Calculated properties

PET-MAD-S 1.6 (machine-learned potential) predicts that Pt2AgZn (space group Pmmm) (+2% biaxial strain in the (100) plane) has a volume of 15.7 Å³/atom.
r2SCAN predicts that In6O (space group R-3m) has a volume of 30.6 Å³/atom.
Experimentally, TlPbI3 (Cmcm) at ambient pressure has a volume of 40.81 Å³/atom (diffraction). PBE predicts that thallium lead iodide (space group Pm-3m) (pressurized to 4 GPa) has a volume of 42.8 Å³/atom.
PBEsol predicts that MnGa2SiO6 (space group P-6m2) has a volume of 10.4 Å³/atom.
PBEsol predicts that GeVN2 (space group R-3m) has a volume of 9.8 Å³/atom.
MACE-MPA-0 (machine-learned potential) predicts that YInGa2Al2P6 (space group Cm) (ε_biax = -2.4% in the (010) plane) has a volume of 22.6 Å³/atom.
PBE predicts that SnSrTiZrO6 (space group F-43m) has a volume of 13.3 Å³/atom.
PBE+D3(BJ) gives ilmenite-type MgSnO3 (space group R-3) (at 3 GPa) a volume of 11.4 Å³/atom.